Compound, Symmetry, Case, expt., Method, Remark, Result
CdGa3, #123, on the lattice of MgGa3, -, rSCAN, -, electronic DOS in a window of about ±0.2 eV centered on the Fermi energy 0.311 states/eV per atom; average electron speed at the Fermi level 14.88 10⁵ m/s
AgCuCdSiTe4, #82, -1% biaxial strain in the (110) plane, -, HSE, -, calculated VBM–CBM gap 1.1 eV
rock-salt SnSe, #225, +2.4% uniaxial strain along [110], unstrained SnSe (Fm-3m): volume = 27.27 Å³/atom (diffraction), LDA, -, atomic volume 26 Å³ per atom
Ti2H, C2/m, -, -, HSE, -, electronic DOS in a window of about ±0.2 eV centered on the Fermi energy 0.730 states/eV per atom; average electron speed at the Fermi level 4.764 10⁵ m/s
MgBeZn2Te4, R3m, -, -, r²SCAN, -, calculated VBM–CBM gap 2.2 eV
NaLiMgS2, #156, -, -, vdW-DF2, doubtful, hole eff. mass (directional harmonic avg.) 1.110 m_e
Hf4Au4InGa3, P-43m, -, -, GGA-PBEsol, -, isotropic aggregate VP 4.095 km s⁻¹; transverse acoustic velocity vT in polycrystalline form 2.127 km s⁻¹; ΘD (elastic) 259.8 K
MgAgInSn, #156, on the lattice of MgPdInSn, -, HSE, -, calculated VBM–CBM gap 0.0 eV